{"formula": "Al2ZnSrAs", "sg": "#156", "xc": "AM05", "volume [Å³/atom]": 22.8}
{"formula": "HfNb4C2N3", "sg": "R-3m", "xc": "PET-MAD-S 1.6 (machine-learned potential)", "remark": "without LO-TO splitting", "highest zone-center phonon [cm-1]": 620}
{"formula": "PtRu3", "sg": "#25", "case": "+0.8% [010] uniaxial strain", "xc": "PET-OMat-S (machine-learned potential)", "volume [Å³/atom]": 14.2}
{"formula": "1T-NiTe2", "sg": "P-3m1", "xc": "optB88-vdW", "density of states within about 0.2 eV of the Fermi level [states/eV per atom]": 0.592, "mean Fermi velocity [10⁵ m/s]": 5.245}
{"formula": "BaAg2Al", "sg": "R-3m", "xc": "PET-OMat-S (machine-learned potential)", "formation energy [eV/atom]": -0.26}
{"formula": "Mg4SeTe3", "sg": "#115", "xc": "PBE+D3", "hole mass (harmonic mean over directions) [m_e]": 0.427}
{"formula": "Na2TaNbO6", "sg": "R3", "case": "-1.5% biaxial strain in the (0001) plane", "xc": "PBE", "calculated smallest direct gap [eV]": 4.349}
{"formula": "InSbSe2Te", "sg": "R3m", "case": "-1% biaxial strain in the (0001) plane", "xc": "PBEsol+D3(BJ)", "volume [Å³/atom]": 25.5}
{"formula": "Ti3GeO8", "sg": "#8", "case": "biaxially strained by +3% in the (100) plane, cell otherwise fixed", "xc": "GFN1-xTB (tight binding)", "remark": "doubtful: it relaxed to a cell whose proportions differ from the given one's by over 8%", "calculated band gap [eV]": 1.87}
{"formula": "Li2SbNbO6", "sg": "P4/mmm", "xc": "PBEsol", "electron effective mass [m_e]": 0.27}
{"formula": "LiRuIn2", "sg": "Fm-3m", "xc": "MS2", "formation energy [eV/atom]": -0.20}
{"formula": "TiHf2NbSi4", "sg": "Pmmm", "case": "+1.6% biaxial strain in the (100) plane", "xc": "PBEsol", "longest distance from Si to its first shell of neighbours [Å]": 3.061, "strain normal to the (100) plane [%]": -1.400}
{"formula": "Cd3F2Br4", "sg": "#139", "case": "biaxial ε_∥ = +1.6%, (001) plane", "xc": "PBEsol", "energy relative to the unstrained cell [meV/atom]": 2.942, "mean in-plane stress, positive in tension [GPa]": 0.954}
{"formula": "BiK3O3", "sg": "#198", "case": "biaxial ε_∥ = -0.75%, (111) plane", "xc": "PBEsol", "lattice constant a [Å]": 8.322, "density [g/cm³]": 4.315, "mean distance to the nearest neighbour [Å]": 2.326, "shortest distance from O to its first shell of neighbours [Å]": 2.063, "longest distance from O to its first shell of neighbours [Å]": 2.065, "strain normal to the (111) plane [%]": 0.602}
{"formula": "h-BN", "case": "at a pressure of 2 GPa", "xc": "GW (G0W0@LDA)", "calculated smallest direct gap [eV]": 4.720, "measured": "BN (hexagonal (layered), P63/mmc): smallest direct gap = 6.42 eV (film, 300 K, photocurrent excitation spectroscopy)"}
{"formula": "AuNaF4", "sg": "#140", "case": "biaxial ε_∥ = +1%, (110) plane", "xc": "PBE0@PBE", "calculated smallest direct gap [eV]": 4.902}